cadmium stannate [Pbam, orthorhombic], -2.4% (100) biaxial strain by HSE -> a-axis lattice constant 5.682 Å, unit-cell parameter b 9.733 Å, c 3.118 Å, mass per unit volume 7.850 g/cm^3, mean nearest-neighbour (NN) spacing 2.123 Å, shortest Cd–X distance (X in the first shell) 2.290 Å [lab value: Cd2SnO4 (Pbam): a = 5.546, b = 9.888, c = 3.193 Å (diffraction, on the paper's own axes)]
Ru4NiPdAl4 [Amm2, orthorhombic], -1% [001] uniaxial strain by GGA-PBEsol -> a-axis lattice constant 4.181 Å, unit-cell parameter b 4.183 Å, c 15.02 Å, mass per unit volume 8.566 g/cm^3, mean nearest-neighbour (NN) spacing 2.542 Å, shortest Al–X distance (X in the first shell) 2.519 Å
Al3PAsSb [P3m1, trigonal], +2.4% (11-20) biaxial strain by r²SCAN -> a-axis lattice constant 4.141 Å, c 10.28 Å, mass per unit volume 3.420 g/cm^3, mean nearest-neighbour (NN) spacing 2.480 Å, shortest P–X distance (X in the first shell) 2.408 Å, longest P–X distance (X = first-shell neighbor) 2.511 Å
SnMo2S5Se [Cm, monoclinic] by r2SCAN+rVV10 -> a-axis lattice constant 13.76 Å, unit-cell parameter b 3.342 Å, c 8.700 Å, mass per unit volume 4.878 g/cm^3, mean nearest-neighbour (NN) spacing 2.459 Å, lattice parameter β (conventional cell) 110.6 degrees
ordered AlAs0.4Sb0.6 [R-3m, rhombohedral] by r²SCAN -> a-axis lattice constant 3.849 Å, c 49.80 Å, mass per unit volume 5.067 g/cm^3, mean nearest-neighbour (NN) spacing 2.723 Å, shortest Sb–X distance (X in the first shell) 2.827 Å, longest Sb–X distance (X = first-shell neighbor) 2.899 Å
TiGaB [P-6m2] by GGA-PBEsol -> a-axis lattice constant 3.520 Å, c 3.337 Å, mass per unit volume 5.953 g/cm^3, mean nearest-neighbour (NN) spacing 2.232 Å, shortest Ti–X distance (X in the first shell) 2.630 Å, longest Ti–X distance (X = first-shell neighbor) 2.630 Å
NaMnSe2 [I-4m2, tetragonal] by GGA-PBEsol -> a-axis lattice constant 3.740 Å, c 12.92 Å, mass per unit volume 4.336 g/cm^3, mean nearest-neighbour (NN) spacing 2.584 Å
Sb2S2Te [R-3m, rhombohedral], -0.75% (0001) biaxial strain by r2SCAN+D3(BJ) -> a-axis lattice constant 3.989 Å, c 28.92 Å, mass per unit volume 5.440 g/cm^3, mean nearest-neighbour (NN) spacing 2.766 Å, shortest Sb–X distance (X in the first shell) 2.677 Å, longest Sb–X distance (X = first-shell neighbor) 2.677 Å
Ga2GeTe [I-42d, tetragonal], +1% (001) biaxial strain by r²SCAN -> a-axis lattice constant 6.021 Å, c 11.84 Å, mass per unit volume 5.257 g/cm^3, mean nearest-neighbour (NN) spacing 2.524 Å, shortest Ga–X distance (X in the first shell) 2.446 Å, longest Ga–X distance (X = first-shell neighbor) 2.757 Å
Ta2Ru [P-3m1, trigonal] by r²SCAN -> a-axis lattice constant 4.522 Å, c 5.527 Å, mass per unit volume 15.71 g/cm^3, mean nearest-neighbour (NN) spacing 2.735 Å
Au2AgZn [P4/mmm] by r²SCAN -> a-axis lattice constant 3.023 Å, c 7.230 Å, mass per unit volume 14.26 g/cm^3, mean nearest-neighbour (NN) spacing 2.748 Å
selenium dioxide [P42/mbc, tetragonal] by r2SCAN+D3(BJ) -> a-axis lattice constant 8.329 Å, c 5.073 Å, mass per unit volume 4.189 g/cm^3, mean nearest-neighbour (NN) spacing 1.687 Å [lab value: a = 8.37, c = 5.06 Å (selenolite), density 4.161 g/cm³ (selenolite, tetragonal, 299 K, X-ray diffraction)]
Cu2ZnPbSe4 [I-4, tetragonal], at 4 GPa by r²SCAN -> a-axis lattice constant 5.648 Å, c 11.31 Å, mass per unit volume 6.585 g/cm^3, mean nearest-neighbour (NN) spacing 2.405 Å, shortest Se–X distance (X in the first shell) 2.355 Å, longest Se–X distance (X = first-shell neighbor) 2.676 Å
NaAlSe2 [C2/c, monoclinic], +1.6% (001) biaxial strain by HSE -> a-axis lattice constant 8.903 Å, unit-cell parameter b 9.504 Å, c 6.214 Å, mass per unit volume 3.285 g/cm^3, mean nearest-neighbour (NN) spacing 2.533 Å, shortest Al–X distance (X in the first shell) 2.399 Å
ZrTiFeAl3 [R3m, rhombohedral] by r²SCAN (remark: doubtful) -> a-axis lattice constant 5.189 Å, c 12.40 Å, mass per unit volume 4.751 g/cm^3, mean nearest-neighbour (NN) spacing 2.692 Å
Ga2AlP3 [Cmc21] by r²SCAN -> a-axis lattice constant 3.852 Å, unit-cell parameter b 20.00 Å, c 6.345 Å, mass per unit volume 3.524 g/cm^3, mean nearest-neighbour (NN) spacing 2.361 Å, mean separation ⟨d⟩ between phosphorus and its 4 closest neighbors 2.365 Å
PdNi2Sn4 [R-3m, rhombohedral], at 8 GPa by r²SCAN -> a-axis lattice constant 4.067 Å, c 26.28 Å, mass per unit volume 9.247 g/cm^3, mean nearest-neighbour (NN) spacing 2.565 Å, shortest Pd–X distance (X in the first shell) 2.597 Å, longest Pd–X distance (X = first-shell neighbor) 2.715 Å
fluorine [I4/m, tetragonal], at 1 GPa by r2SCAN+D3(BJ) (remark: doubtful) -> a-axis lattice constant 8.783 Å, c 2.908 Å, mass per unit volume 2.251 g/cm^3, mean nearest-neighbour (NN) spacing 1.400 Å, shortest F–X distance (X in the first shell) 1.400 Å, longest F–X distance (X = first-shell neighbor) 1.400 Å [lab value: F2 (solid) at ambient pressure: density 1.9 g/cm³]
SrMgGaGe2 [I-4m2, tetragonal] by GGA-PBEsol -> a-axis lattice constant 4.309 Å, c 11.83 Å, mass per unit volume 4.944 g/cm^3, mean nearest-neighbour (NN) spacing 2.804 Å
4Hb-tantalum disulfide, +1% (0001) biaxial strain by r2SCAN+D3(BJ) -> a-axis lattice constant 3.375 Å, c 23.67 Å, mass per unit volume 6.973 g/cm^3, mean nearest-neighbour (NN) spacing 2.472 Å, shortest S–X distance (X in the first shell) 2.466 Å, longest S–X distance (X = first-shell neighbor) 2.478 Å [lab value: unstrained TaS2 (4Hb, P63/mmc): a = 3.332, c = 23.62 Å; unstrained TaS2 (trigonal): density 7.1 g/cm³ (powder, pyknometric)]
lanthanum niobate [P2/c, monoclinic] by r²SCAN -> a-axis lattice constant 5.302 Å, unit-cell parameter b 5.713 Å, c 5.494 Å, mass per unit volume 5.935 g/cm^3, mean nearest-neighbour (NN) spacing 1.995 Å, lattice parameter β (conventional cell) 95.84 degrees [lab value: LaNbO4 (monoclinic, C2/c): density 5.906 g/cm³ (powder, X-ray density, XRD unit cell)]
FePtNi [I4mm, tetragonal], +1.6% (110) biaxial strain by r²SCAN -> a-axis lattice constant 2.684 Å, c 10.78 Å, mass per unit volume 13.25 g/cm^3, mean nearest-neighbour (NN) spacing 2.536 Å, shortest Fe–X distance (X in the first shell) 2.483 Å, longest Fe–X distance (X = first-shell neighbor) 2.692 Å
InGa2N3 [I-4m2, tetragonal] by r²SCAN -> a-axis lattice constant 3.290 Å, c 14.12 Å, mass per unit volume 6.439 g/cm^3, mean nearest-neighbour (NN) spacing 1.996 Å, shortest N–X distance (X in the first shell) 1.966 Å, longest N–X distance (X = first-shell neighbor) 2.138 Å
beta-tellurium trioxide by r²SCAN -> a-axis lattice constant 4.936 Å, c 13.06 Å, mass per unit volume 6.349 g/cm^3, mean nearest-neighbour (NN) spacing 1.914 Å, shortest Te–X distance (X in the first shell) 1.914 Å, longest Te–X distance (X = first-shell neighbor) 1.914 Å [lab value: a = 4.901, c = 13.03 Å (powder X-ray diffraction), density 5.07 g/cm³]